rutile TiO2 with 1 Mg_Ti and 1 V_O per 8-f.u. cell, lowest arrangement found, (101) film clamped to the lattice of RuO2, space group P1, the ideal rutile cell's axes / PBEsol (remark: not checked against measurements; for one orientation of the dopants) / a: 4.619 Å / lattice parameter b: 4.467 Å / unit cell parameter c: 2.992 Å / cell volume per formula unit: 30.84 Å^3 / largest absolute difference between a cell angle and 90°: 1.7 degrees
polar o-ZrO2 co-doped with cation-site V (12.5%) and anion-site N (6.25%), stress-free, one quasi-random Zr28V4O60N4 cell / LDA (remark: not checked against measurements; a more distorted form of the stress-free polar phase is lower) / lattice constant a: 5.238 Å / lattice constant b: 4.988 Å / c lattice parameter: 5.021 Å
AlN in the flat-layer P6_3/mmc-type hexagonal structure (planarity imposed), with Ca on 8.33% and Ta on 4.17% of cation sites, stress-free, one quasi-random Al42Ca4Ta2N48 cell / r²SCAN+rVV10 (remark: not checked against measurements) / lattice constant a: 3.362 Å / c lattice parameter: 4.229 Å
Al0.67Sc0.33N in the flat-layer P6_3/mmc-type hexagonal structure (planarity imposed), 12.5% of cation sites occupied by Gd, stress-free, one quasi-random Al26Sc16Gd6N48 cell / r²SCAN+rVV10 (remark: not checked against measurements) / lattice constant a: 3.517 Å / c lattice parameter: 4.452 Å
boron-doped wurtzite AlN (8.33% of cation sites), (0001) film at +1% biaxial strain, one quasi-random Al44B4N48 cell / LDA (remark: not checked against measurements) / lattice constant a: 3.076 Å / c lattice parameter: 4.846 Å
Ruddlesden-Popper Sr3Ti2O7, stress-free, space group I4/mmm, the ideal Ruddlesden-Popper cell's axes a ≤ b / r²SCAN+rVV10 / a: 3.891 Å / lattice parameter b: 3.891 Å / unit cell parameter c: 20.293 Å / cell volume per formula unit: 153.58 Å^3
wurtzite AlN co-doped with Ca (16.7% of cation sites) and V (8.33% of cation sites), stress-free, one quasi-random Al36Ca8V4N48 cell / HSE06 (remark: not checked against measurements) / lattice constant a: 3.219 Å / c lattice parameter: 5.098 Å
wurtzite ZnO with Be on 25% of the cation sites, (0001) film at +3% biaxial strain, one quasi-random Zn36Be12O48 cell / LDA (remark: not checked against measurements) / lattice constant a: 3.146 Å / c lattice parameter: 4.798 Å
wurtzite Al0.67Sc0.33N with B on 8.33% of the cation sites, (0001) film at +1% biaxial strain, one quasi-random Al28Sc16B4N48 cell / PBEsol (remark: not checked against measurements) / lattice constant a: 3.284 Å / c lattice parameter: 4.821 Å
Pd3In (space group Pm-3m, #221) / PBEsol / a: 3.970 Å
wurtzite AlN with Gd on 8.33% of the cation sites, (0001) film at -1% biaxial strain, one quasi-random Al44Gd4N48 cell / r2SCAN (remark: not checked against measurements) / lattice constant a: 3.141 Å / c lattice parameter: 5.076 Å
polar orthorhombic Hf0.5Zr0.5O2 (space group 29) with cation-site Co at 9.38% and compensating O vacancies on 4.69% of the O sublattice, stress-free, one quasi-random Zr15Hf14Co3O61 cell / r2SCAN (remark: not checked against measurements) / lattice constant a: 5.220 Å / lattice constant b: 5.054 Å / c lattice parameter: 5.079 Å
AlN in the flat-layer P6_3/mmc-type hexagonal structure (planarity imposed), with Ca on 8.33% and Si on 8.33% of cation sites, clamped to the wurtzite phase's (0001) plane at 0% biaxial strain, one quasi-random Al40Ca4Si4N48 cell / r²SCAN+rVV10 (remark: not checked against measurements) / lattice constant a: 3.141 Å / c lattice parameter: 4.475 Å
AlN:Ge with compensating cation vacancies, layered hexagonal with the layers fixed flat, cation-site fractions 18.8% Ge and 6.25% vacant, stress-free, one quasi-random Al36Ge9N48 cell / LDA (remark: not checked against measurements) / lattice constant a: 3.269 Å / c lattice parameter: 4.192 Å
Mg/Zr co-doped zinc-blende AlN (8.33% Mg and 8.33% Zr, as fractions of cation sites), stress-free, one quasi-random Al40Mg4Zr4N48 cell / LDA (remark: not checked against measurements) / lattice constant a: 4.417 Å
Y- and V-codoped o-ZrO2 (Pca2₁), Y at 9.38% and V at 9.38% of the cation sublattice, stress-free, one quasi-random Zr26Y3V3O64 cell / HSE06 (remark: not checked against measurements; the polar phase is strongly distorted) / lattice constant a: 5.354 Å / lattice constant b: 5.056 Å / c lattice parameter: 5.101 Å
B/Y co-doped rocksalt AlN with 12.5% B and 12.5% Y on the cation sites, stress-free, one quasi-random Al36B6Y6N48 cell / LDA (remark: not checked against measurements) / lattice constant a: 4.176 Å
SrHfO3 with the perovskite structure, (111) film at -2% biaxial strain, space group P21/c, pseudocubic axes a ≤ b ≤ c / r²SCAN+rVV10 (remark: not checked against measurements) / a: 4.036 Å / lattice parameter b: 4.048 Å / unit cell parameter c: 4.048 Å / cell volume per formula unit: 66.06 Å^3 / average bond angle at anions shared by neighboring octahedra: 156.4 degrees / largest absolute difference between a cell angle and 90°: 1.5 degrees
zinc-blende GeSi, ordered model / r2SCAN / a: 5.553 Å
Zr3AlN (space group Cmcm, #63), axes a < c < b / r2SCAN / a: 3.370 Å / lattice parameter b: 11.546 Å / unit-cell parameter c: 8.992 Å; vs experiment: a = 3.369, b = 11.498, c = 8.982 Å (single crystal, single-crystal X-ray diffraction, on the paper's own axes)
rock salt AlN with Sc on 66.7% of the cation sites, stress-free, one quasi-random Sc32Al16N48 cell / LDA / lattice constant a: 4.312 Å
Co (cobalt) (space group P6_3/mmc, #194), under a constant hydrostatic pressure of 8 GPa / r2SCAN / a: 2.444 Å / unit-cell parameter c: 3.969 Å
rutile-type TiO2 with 1 substitutional Al on the Ti sublattice and 1 interstitial H per 8-formula-unit cell, lowest arrangement found, (110) film at -2% biaxial strain, space group P1, the ideal rutile cell's axes a ≤ b / LDA (remark: not checked against measurements) / a: 4.425 Å / lattice parameter b: 4.613 Å / unit cell parameter c: 2.855 Å / cell volume per formula unit: 29.11 Å^3 / largest absolute difference between a cell angle and 90°: 2.4 degrees
wurtzite AlN with Zn on 25% of the cation sites and V on 12.5% of the cation sites, stress-free, one quasi-random Al30Zn12V6N48 cell / r²SCAN+rVV10 (remark: not checked against measurements) / lattice constant a: 3.148 Å / c lattice parameter: 5.047 Å
L12 PdCu3 (space group Pm-3m) / PBEsol / a: 3.6542 Å; vs experiment: a = 3.662 Å (α', ordered Cu3Au type)
TiO2/SiO2 superlattice (rutile phase, (100) stacking), 7 and 1 cation planes in turn, stress-free, space group P2/m, the ideal rutile cell's axes / PBEsol (remark: not checked against measurements) / a: 4.566 Å / lattice parameter b: 4.534 Å / unit cell parameter c: 2.907 Å / cell volume per formula unit: 30.08 Å^3 / largest absolute difference between a cell angle and 90°: 0.3 degrees
LaPtGe (space group I4_1md, #109) / r2SCAN / a: 4.291 Å / unit-cell parameter c: 15.037 Å; vs experiment: a = 4.266, c = 14.955 Å (powder XRD)
wurtzite AlN co-doped with Be (16.7% of cation sites) and Ti (16.7% of cation sites), stress-free, one quasi-random Al32Be8Ti8N48 cell / HSE06 (remark: not checked against measurements) / lattice constant a: 3.110 Å / c lattice parameter: 4.867 Å
polar orthorhombic HfO2 (space group 29) with cation-site Sr at 3.12% and compensating O vacancies on 1.56% of the O sublattice, (001) film at -3% biaxial strain, one quasi-random Hf31SrO63 cell / PBEsol (remark: not checked against measurements) / lattice constant a: 5.083 Å / lattice constant b: 4.872 Å / c lattice parameter: 5.173 Å
AlN (wurtzite), Sc content 16.7% of all cation sites, Sc in alternate (0001) layers only, stress-free, Al40Sc8N48 cell / LDA / lattice constant a: 3.159 Å / c lattice parameter: 4.972 Å
(11-20)-oriented 180° domain wall in Al0.917In0.083N with the wurtzite structure, the armchair inversion boundary, one random arrangement of 240 sites / r²SCAN+rVV10 / monodomain lattice parameter a: 3.137 Å / single-domain lattice constant c: 5.040 Å
Sc3TlC (space group Pm-3m) / r2SCAN / a: 4.536 Å; vs experiment: a = 4.517 Å (cubic antiperovskite)